According to DFT-r2SCAN, RbAg3Te2 [P-3m1] (+0.8% biaxial strain in the (0001) plane) (remark: without LO-TO splitting) has a highest phonon wavenumber at q = 0 (without LO–TO splitting) of 222 1/cm. According to DFT-HSE06, tetragonal SrMgGa3 [I-4m2] (remark: without LO-TO splitting) has a highest phonon wavenumber at q = 0 (without LO–TO splitting) of 245 1/cm. According to DFT-r2SCAN, rhombohedral BTO (+2% isotropic strain within the (10-10) plane) (remark: without LO-TO splitting) has a highest phonon wavenumber at q = 0 (without LO–TO splitting) of 556 1/cm. Measurements on unstrained BaTiO3 (R3m) find a highest zone-centre phonon of 522 cm⁻¹ (single crystal, Raman scattering). According to BEEF-vdW, rutile tin dioxide (+1.6% strain along the [110] axis, no transverse cell relaxation) (remark: without LO-TO splitting) has a highest phonon wavenumber at q = 0 (without LO–TO splitting) of 688 1/cm. Measurements on unstrained SnO2 (rutile, P42/mnm) find a highest zone-centre phonon of 776 cm⁻¹ (B2g Raman).